DFT results

Formula	Symmetry	Case	measured	Theory	Remark	Result
FSbSr2	P4/mmm, no. 123	-	-	SevenNet-0 (machine-learned potential)	-	shear modulus (Hill average) 16.29 GPa; Young's modulus (Hill average) 42.29 GPa; elastic constant C11 58.05 GPa; elastic constant C12 29.90 GPa; elastic constant C13 19.36 GPa; elastic constant C33 60.74 GPa
O6SbSr2V	Pm, no. 6	uniaxially strained by +2% along [100]	-	PBE	-	longest distance from Sr to its first shell of neighbours 2.790 Å; mean transverse strain -0.711 %
C5GeSi5Sn	Cm, no. 8	-	-	PW91	doubtful: it includes the strain energy of another functional's geometry	formation energy 0.25 eV/atom
Nb2P5	Pnma, no. 62	under biaxial strain of -0.5% in the (001) plane	-	PBE	-	density of states within about 0.4 eV of the Fermi level 0.361 states/eV per atom; energy relative to the unstrained cell 0.810 meV/atom; mean in-plane stress, positive in tension -1.558 GPa
Mn2OSe	P-4m2, no. 115	under biaxial strain of +2% in the (001) plane	-	PET-OMat-S (machine-learned potential)	-	volume 19.2 Å³/atom
BaO9Sr2Ti3	P4/mmm, no. 123	uniaxially strained by +3% along [110]	-	LAK	-	mean electron effective mass 0.64 m_e
NbTi9	P-6m2, no. 187	at 20 GPa	-	SCAN	-	density of states within about 0.2 eV of the Fermi level 0.982 states/eV per atom
NbO4Sb	Cmmm, no. 65	at 8 GPa	-	LDA	without LO-TO splitting	highest zone-center phonon frequency 665 cm-1
N6Sc5Zr	C2/m, no. 12	-	-	PET-OMat-S (machine-learned potential)	-	lowest optical phonon at the zone centre (negative if imaginary) 197.8 cm⁻¹
CsPtGe3	I4mm	-	-	PET-OMat-S (machine-learned potential)	-	bulk modulus 30 GPa
MgO6Zn5	Cm, no. 8	-	-	MACE-MPA-0 (machine-learned potential)	-	bulk modulus 129 GPa
carbon	-	2D sheet, +1% equibiaxial in-plane strain	-	CHGNet 0.3.0 (machine-learned potential)	-	energy relative to the unstrained cell 4.858 meV/atom; mean in-plane stress, positive in tension 3.414 N/m
Sr2PbO4	Pbam	-	-	PBEsol	-	static dielectric constant 14.0
In5Sb4As	R3m	-	-	PBEsol	-	density 5.656 g/cm³; mean distance to the nearest neighbour 2.765 Å; lattice constant a 4.553 Å; lattice constant c 55.73 Å; mean distance from the In site to its 4 nearest neighbours 2.789 Å
BiLi2NbSe6	P4/m, no. 83	-	-	PBE	-	density of states within about 0.2 eV of the Fermi level 0.345 states/eV per atom
Mo2Se3Te	P3m1, no. 156	under biaxial strain of -1.2% in the (0001) plane	Mo2Se3Te (alloy, P63/mmc): optical gap 1.42 eV (1 layer, photoluminescence peak)	HSE06@PBE	-	calculated smallest direct gap 1.518 eV
Ge2HfTi	Cmmm, no. 65	-	-	PBEsol	-	density of states within about 0.2 eV of the Fermi level 0.513 states/eV per atom
SnSiO4	P-6m2	-	-	PBEsol	-	calculated band gap 2.78 eV
YAlS3	Imma	-	-	PBEsol	-	formation energy -1.50 eV/atom
O6SnSr2Ti	Fm-3m, no. 225	-	-	PBE	-	formation energy -2.67 eV/atom
HfSnTe4	P-3m1, no. 164	-	-	revTPSS	-	density of states within about 0.2 eV of the Fermi level 0.336 states/eV per atom
AlAs5Ga3In	Imm2, no. 44	-	-	PBE	-	volume 24.8 Å³/atom
Bh CoPt	-	-	CoPt (phase not stated): Young's modulus 196.13 GPa (tempered after quenching, partly ordered)	MACE-MPA-0 (machine-learned potential)	-	shear modulus (Hill average) 93.84 GPa; Young's modulus (Hill average) 248.0 GPa; elastic constant C11 390.4 GPa; elastic constant C12 191.2 GPa; elastic constant C13 142.4 GPa; elastic constant C33 357.2 GPa
PbFe2SnO6	P4/mmm	-	-	PBEsol	-	net magnetic moment 0.64 μB/atom
MoSSe3W	Pmn21, no. 31	-	-	PBE+D3(BJ)	-	volume 19.2 Å³/atom
NbSn2	Fddd	+0.5% uniaxial strain along [010]	-	WC	-	density of states within about 0.4 eV of the Fermi level 0.515 states/eV per atom
WMoSi4	P2	+1% biaxial strain in the (001) plane	-	PBEsol	-	lattice constant a 4.626 Å; lattice constant b 6.660 Å; lattice constant c 7.896 Å; density 8.030 g/cm³; mean distance to the nearest neighbour 2.575 Å; shortest distance from Si to its first shell of neighbours 2.565 Å
CoFe	Cmmm, no. 65	-	Fe0.5Co0.5 (alloy): ordered moment 2.9 μB (for Fe, neutron diffraction)	PBE	-	density of states within about 0.2 eV of the Fermi level 0.856 states/eV per atom; spin polarisation near the Fermi level -65.42 %; largest spin moment on one atom 2.589 μB; energy relative to the CuPt type structure -72.53 meV/atom
MgCu2O4	I41/a	-	-	PBE	-	mean electron effective mass 2.42 m_e
cadmium indium selenide	P-42m, no. 111	sheared by +4.5% between the [110] and [001] axes	-	LDA	-	energy relative to the unstrained cell 4.122 meV/atom; shear stress 1.089 GPa
NaScMnO4	Imma	-	-	PBE+U	-	volume 12.2 Å³/atom
ClRe3S4	P-1, no. 2	under biaxial strain of -1.5% in the (001) plane	-	PBE+D3(BJ)	-	hole mass (harmonic mean over directions) 0.676 m_e; energy relative to the unstrained cell 4.504 meV/atom; mean in-plane stress, positive in tension -2.407 GPa